First-principles data

PET-OMat-S (machine-learned potential) gives B2 MgLa (Pm-3m) (+2% uniaxial strain along [001], other dimensions held) (remark: without LO-TO splitting) a highest optical phonon frequency at Γ of 187 1/cm.
PBEsol gives orthorhombic In2AlAs3 (Imm2, #44) a Voigt–Reuss–Hill shear modulus of 30.52 GPa, an E_Hill of 78.44 GPa, a Poisson's ratio (Hill) of 0.285, a HV (empirical estimate) of 4.608 GPa and a polycrystalline P-wave velocity of 4.477 km s⁻¹.
PBEsol gives tetragonal SnSi2 (I41/amd, #141) an electronic DOS in a window of about ±0.4 eV centered on the Fermi energy of 0.323 states/eV per atom and a largest normal-mode wavenumber at the simulation cell's Brillouin-zone center of 351.7 1/cm.
PBEsol predicts that CdTe (cadmium telluride) (+1.6% strain applied along the [110] axis) has a density ρ of 5.798 g/cm³, a mean distance to the closest neighbouring atom of 2.813 angstrom, a minimum first-shell distance around Cd of 2.813 angstrom, a largest Cd–ligand distance in the first coordination shell of 2.819 angstrom and a mean lateral strain ε_lat of -0.552 %. In experiments on unstrained CdTe (zinc blende, F-43m), the density is 5.8 g/cm³.
WC gives rhombohedral CaCN2 (calcium cyanamide) (R-3m, #166) ((0001) plane strained biaxially by -0.75%) (remark: without LO-TO splitting) a highest optical phonon frequency at Γ of 2064 1/cm. Experimentally, unstrained CaCN2 (R-3m) has a highest zone-centre phonon of 2031 cm⁻¹ (powder, IR absorption).
PBEsol gives rhombohedral NaLaS2 (sodium lanthanum sulfide) (R-3m, #166) a Voigt–Reuss–Hill shear modulus of 24.76 GPa, an E_Hill of 62.00 GPa, a stiffness matrix element C11 of 94.83 GPa, a stiffness matrix element C12 of 29.95 GPa and a stiffness matrix element C13 of 23.91 GPa.
PBEsol+D3(BJ) gives half-Heusler LiAlSi ((110) plane strained biaxially by -2%) a strain energy of 7.463 meV/atom and a mean in-plane stress σ∥ (positive = tensile) of -3.699 GPa.
PBEsol gives fluorite-type PtGa2 ((110) plane strained biaxially by +1%) a λep of 0.663 and a conduction-electron mean free path at room temperature of 7.666 nm.
PBEsol gives tetragonal InAl3N2As2 (P-4m2, #115) a bulk modulus of 110 GPa.
PET-OMat-S (machine-learned potential) gives rhombohedral MgGeN2 (magnesium germanium nitride) (R-3m, #166) a bulk modulus of 189 GPa.
PBEsol gives Sr3CaO4 (Pm-3m) a mean atomic volume of 16 Å³/atom.
PBE gives Ti2CSn MAX phase (P63/mmc) a mean atomic volume of 15 Å³/atom.
SCC-DFTB (tight binding) predicts that dhcp silver ((0001) plane strained biaxially by -4.5%) has a mean atomic volume of 18 Å³/atom. In experiments on unstrained Ag (P63/mmc), the volume is 18.04 Å³/atom (diffraction).
PBEsol predicts that tetragonal lanthanum dicarbide (P = 4 GPa) has an electronic DOS in a window of about ±0.2 eV centered on the Fermi energy of 0.317 states/eV per atom, a mean magnitude of the group velocity on the Fermi surface of 7.605 10⁵ m/s, an orientationally averaged unscreened plasma frequency of 5.920 eV, a bare in-plane plasma frequency ωp,ab of 5.539 eV, an intraband plasma energy for polarisation parallel to the c axis of 6.617 eV and a bulk resistivity × MFP, directional mean of 11.92 10⁻¹⁶ Ω m².
PBEsol predicts that anti-CdI2-type silver subfluoride (+2% strain applied along the [1-100] axis) has a mean lateral strain ε_lat of -0.637 %.
WC predicts that AgCuTi2 (P3m1) has an electronic DOS in a window of about ±0.2 eV centered on the Fermi energy of 0.852 states/eV per atom and a mean magnitude of the group velocity on the Fermi surface of 1.964 10⁵ m/s.
r2SCAN predicts that rhombohedral ordered Sc0.5In0.5N (R-3m, #166) (+5.4% [0001]/[1-100] shear strain) has a strain energy of 10.03 meV/atom and a τ_shear of 4.929 GPa.
LDA predicts that trigonal Zr2N2S (P-3m1, #164) ((0001) plane strained biaxially by +1%) has a computed smallest direct gap of 1.488 eV.
r2SCAN gives hexagonal IrAu (P-6m2, #187) a formation energy from the elements of 0.5 eV/atom.
PBEsol gives cubic ordered Sr0.25Ca0.75S (Pm-3m, #221) a density ρ of 2.970 g/cm³, a mean distance to the closest neighbouring atom of 2.864 angstrom, an a of 5.727 angstrom, a mean interatomic distance between strontium and its 6 nearest neighbouring atoms of 2.864 angstrom and a mean interatomic distance between calcium and its 6 nearest neighbouring atoms of 2.864 angstrom.
TPSS gives cubic HfAu2Al (Fm-3m, #225) (remark: doubtful) a mean magnitude of the group velocity on the Fermi surface of 7.996 10⁵ m/s.
PBEsol predicts that NbV2B6 (R-3m) has a mean atomic volume of 8 Å³/atom.
PBEsol gives hexagonal TiWHfC (P-6m2, #187) a formation energy from the elements of -0.3 eV/atom.
PBEsol gives kotulskite (PdTe) (P63/mmc) (+0.75% biaxial strain in the (0001) plane) a ρph(300 K) in the ab plane of 24.71 uOhm cm, a phonon-limited resistivity along the c axis at room temperature of 17.07 uOhm cm, a λep of 0.650 and a conduction-electron mean free path at room temperature of 5.516 nm. Experiment gives unstrained PdTe (NiAs-type hexagonal, P63/mmc) a resistivity of 61.7 μΩ cm (single crystal, 300 K, four-probe resistivity). Experiment gives unstrained PdTe (P63/mmc) an electron–phonon coupling constant of 0.7 (polycrystal, by McMillan's formula, McMillan formula from Tc and a Debye temperature of 200 K).
PBE gives fcc Ir (Fm-3m) a mean atomic volume of 14 Å³/atom. Experimentally, Ir (Fm-3m) has a volume of 14.15 Å³/atom (diffraction).
PBEsol gives rhombohedral ordered Li2Se0.5S0.5 (R-3m, #166) (1/1 SL) a ne − no of -0.004.
LDA predicts that cubic WRu2Al (Fm-3m, #225) has a bulk modulus of 293 GPa.
PBE+rVV10L gives trigonal Ti2CuAl (P3m1, #156) an electronic DOS in a window of about ±0.2 eV centered on the Fermi energy of 0.582 states/eV per atom and a mean magnitude of the group velocity on the Fermi surface of 2.650 10⁵ m/s.
GW (G₀W₀@PBE) gives CaO (calcium oxide) (P = 16 GPa) a computed smallest direct gap of 6.250 eV. In experiments on CaO (NaCl structure, Fm-3m) at ambient pressure, the smallest direct gap is 6.88 eV (2 K, at X).
PET-OMat-S (machine-learned potential) predicts that GaP (gallium phosphide) has a mean atomic volume of 21 Å³/atom. In experiments on it, the volume is 20.24 Å³/atom (diffraction).
WC gives hexagonal Li3P (P63/mmc) an average electron effective mass of 0.29 mₑ.
r2SCAN gives L12 scandium trialuminide a mean atomic volume of 17 Å³/atom.